Q: What does DFT (PBEsol) give for Ba2GeTe5 (space group Cm)?
A: The mean Ba–neighbor distance (10 nearest neighbors) is 3.692 Å.

Task: estimate the MACE-MPA-0+D3(BJ) (machine-learned potential) result for CsKRb2Mg4P4 (space group I4mm) (-1% biaxial strain in the (100) plane).
Answer: average volume per atom 25.1 Å³/atom

Task: estimate the r2SCAN meta-GGA result for B2PAs (space group No. 122) (-4.5% [110] uniaxial strain) (remark: doubtful).
Answer: static dielectric constant κ 9.3

Task: estimate the r2SCAN meta-GGA result for WTi4 (space group C2/m).
Answer: mean density of states in a window of roughly ±0.2 eV centred on E_F 1.344 states/eV per atom

Q: What does HISS give for ThCaRb2O4 (space group No. 10) (+1.2% (010) biaxial strain)?
A: The calculated band-gap energy is 5.25 eV.

Q: What does r2SCAN meta-GGA give for GaPSSe3 (space group No. 1) (+0.5% (001) biaxial strain)?
A: The static dielectric constant κ is 8.7.

Task: estimate the DFT (PBEsol) result for VRu2Zn (space group P4/mmm) (-1% uniaxial strain along [110]) (remark: doubtful: differences from other cells or methods may come from unequal k-meshes, smearings or other settings).
Answer: lowest optical-branch frequency at the BZ center (negative for an imaginary mode) -27.58 1/cm

Q: What does DFT (PBEsol) give for Mg2SnGeP4 (space group I-4)?
A: The mean high-frequency relative permittivity is 9.621 and the isotropically averaged refractive index n(λ → ∞) is 3.102.

Task: estimate the r2SCAN meta-GGA result for GaLaCO (space group No. 166).
Answer: average volume per atom 15.7 Å³/atom

When Cd0.5Zn0.5S0.5Se0.5 (wurtzite, P63mc) is measured, the band gap is 2.45 eV (film, 300 K, optical transmission).
Task: estimate the WC result for ZnCdSSe (space group No. 115).
Answer: calculated band-gap energy 0.87 eV

Measurements on Si0.5Ge0.5 (diamond-type random alloy, Fd-3m) find a highest zone-centre phonon of 490 cm⁻¹ (film, 300 K, Raman scattering).
Task: estimate the Tersoff (force field) result for ordered Si0.5Ge0.5 (space group No. 38) (remark: without LO-TO splitting).
Answer: maximum zone-center phonon frequency (no LO-TO splitting) 497 1/cm

Task: estimate the DFT (PBEsol) result for Hf2RhAu3 (space group P4mm) (-1% uniaxial strain along [110]).
Answer: lowest optical-branch frequency at the BZ center (negative for an imaginary mode) 70.32 1/cm

Q: What does vdW-DF3-opt2 give for Ca3SeTe2 (space group No. 71)?
A: The calculated min. direct gap is 2.084 eV.

Task: estimate the DFT (PBEsol) result for CdMgSeS (space group No. 7).
Answer: electron band mass 0.16 m₀

Q: What does r2SCAN meta-GGA give for Zn4Al (space group C2/m) (remark: without LO-TO splitting)?
A: The maximum zone-center phonon frequency (no LO-TO splitting) is 290 1/cm.

Task: estimate the DFT (PBEsol) result for Sn3ScC3N (space group No. 6).
Answer: formation energy per atom 0.26 eV per atom

Q: What does GW (G₀W₀@HSE06) give for Al2CuAgTe4 (space group No. 82) (+2% (100) biaxial strain)?
A: The calculated min. direct gap is 2.182 eV.

Task: estimate the HSE06 hybrid DFT result for In4C2SSe (space group I-4).
Answer: calculated band-gap energy 1.31 eV

Task: estimate the HSE06 hybrid DFT result for Ga6PSb5 (space group No. 25) (remark: doubtful: it includes the strain energy of another functional's geometry).
Answer: formation energy per atom -0.26 eV per atom

Q: What does r²SCANh give for PbLaO2Br (space group No. 107) (+2% (001) biaxial strain)?
A: The calculated min. direct gap is 4.128 eV.

Task: estimate the PET-OMat-S (machine-learned potential) result for Al3NPAs (space group No. 44) (+1% strain along the [010] axis, no transverse cell relaxation).
Answer: E_strained − E_unstrained 1.007 meV atom⁻¹ and uniaxial stress (+ tensile, − compressive) 1.821 GPa

Q: What does r2SCAN meta-GGA give for Tl2MgSiSe4 (space group No. 121)?
A: The formation energy per atom is -0.79 eV per atom.

Q: What does OFR2 give for Au2BaB2 (space group No. 139)?
A: The mean density of states in a window of roughly ±0.2 eV centred on E_F is 0.351 states/eV per atom.

In experiments on unstrained SnO2 (rutile, P42/mnm), the highest zone-centre phonon is 779.2 cm⁻¹ (powder, Raman).
Q: What does N12 give for pyrite-type tin dioxide (space group No. 205) (+1% strain along the [111] axis, no transverse cell relaxation) (remark: without LO-TO splitting)?
A: The maximum zone-center phonon frequency (no LO-TO splitting) is 631 1/cm.